DFT results

PBEsol predicts that a Ta_Nb center (6-fold site) in Nb3B2 (#127) (1 out of 18) has a DOS within ~0.4 eV of EF of 0.322 states/eV per atom.
PBE gives Ga substituting for Si in Nb4FeSi (P4/mcc) (1 in 4) a DOS within ~0.4 eV of EF of 1.040 states/eV per atom.
r2SCAN+SOC gives Ge substituting for Ga in Ti2Ga (P63/mmc) (1 in 12) a DOS within ~0.4 eV of EF of 0.938 states/eV per atom.
LDA predicts that an O_N center in VN (#194) (25% O doping) has a DOS within ~0.4 eV of EF of 0.553 states/eV per atom.
BLYP predicts that NiPt3Si4 (#11) has a DOS within ~0.4 eV of EF of 0.272 states/eV per atom.
PBEsol gives C15 Al2Ca (#227) a DOS within ~0.4 eV of EF of 0.515 states/eV per atom.
PBE predicts that a V_Ru^{×} center in L21 AlRu2Nb (supercell size: 32 atoms) has a DOS within ~0.4 eV of EF of 0.281 states/eV per atom.
r2SCAN predicts that an In_Al center in D03 AlFe3 (1 out of 8) (remark: doubtful: the average over energy may be far from the value at the Fermi level itself, and can even change the other way) has a DOS within ~0.4 eV of EF of 0.737 states/eV per atom and a spin polarization near the Fermi level of -53.42 %.
PBE gives a Mo_Nb^{×} center in MoNbCN (#156) (supercell size: 36 atoms) a DOS within ~0.4 eV of EF of 0.350 states/eV per atom.
PBE+D3(BJ) predicts that Cd3SSe2 (P-3m1) has a DOS within ~0.4 eV of EF of 0.136 states/eV per atom.
RPBE predicts that W substituting for Mo (site 3 of 4) in Ta2NbMo4 (Fmm2) (12.5% W) has a DOS within ~0.4 eV of EF of 0.676 states/eV per atom.
PBE+D3(BJ) gives an I_Te center (next to 3 Hf) in ZrHfS2Te2 (#156) (25% I doping) a DOS within ~0.4 eV of EF of 0.377 states/eV per atom.
PBEsol predicts that alpha-Zr (#194) has a DOS within ~0.4 eV of EF of 1.183 states/eV per atom.
PBEsol gives a Bi_W center (site 2 of 2) in MoW2TaSe8 (#156) (25% Bi doping) a DOS within ~0.4 eV of EF of 0.284 states/eV per atom.
PBE gives a neutral N vacancy in Fe3N (P6322) (24-atom cell) a DOS within ~0.4 eV of EF of 0.936 states/eV per atom, a spin polarization near the Fermi level of -38.71 %, a total spin magnetic moment of the cell of 38.26 Bohr magnetons and a maximum site-projected spin moment of 2.502 Bohr magnetons.
Experiment gives MnNiSb (F-43m) an ordered moment of 3.85 μB (for Mn, XMCD sum rules). LDA gives half-Heusler MnNiSb (#216) a DOS within ~0.4 eV of EF of 0.295 states/eV per atom, a spin polarization near the Fermi level of 72.35 % and a maximum site-projected spin moment of 3.900 Bohr magnetons.
optB88-vdW gives a Pt_Ni center (next to 4 Ni) in Cr23C6-type Ni23B6 (1 out of 23) (remark: doubtful) a DOS within ~0.4 eV of EF of 1.040 states/eV per atom, a spin polarization near the Fermi level of -11.52 % and a total spin magnetic moment of the cell of 1.768 Bohr magnetons.
r2SCAN predicts that AlNi (#65) (at a (110) biaxial strain of -2%) has a DOS within ~0.4 eV of EF of 0.411 states/eV per atom.
PBEsol gives MnCoPd6 (P4/mmm) a DOS within ~0.4 eV of EF of 1.104 states/eV per atom, a spin polarization near the Fermi level of -34.52 % and a maximum site-projected spin moment of 3.812 Bohr magnetons.
PBEsol gives Zn substituting for Au in Au (I4/mmm) (under +1.6% of biaxial strain in the (001) plane, 1 in 27) (remark: doubtful: the k-mesh, or the interpolation on it, may be too coarse) a DOS within ~0.4 eV of EF of 0.286 states/eV per atom.
revTPSS predicts that a Ga_Si center (site 2 of 2) in NbSiC2 (#156) (25% Ga doping) has a DOS within ~0.4 eV of EF of 0.293 states/eV per atom.
PBEsol gives an O_N center (site 4 of 4) in AlGa5N4P2 (#156) (8.33% O doping) a DOS within ~0.4 eV of EF of 0.095 states/eV per atom.
LDA predicts that PdMn (#221) (remark: doubtful) has a DOS within ~0.4 eV of EF of 0.626 states/eV per atom.
PBEsol gives an O_N center in Ti2CN (#166) (1 out of 7) a DOS within ~0.4 eV of EF of 0.324 states/eV per atom.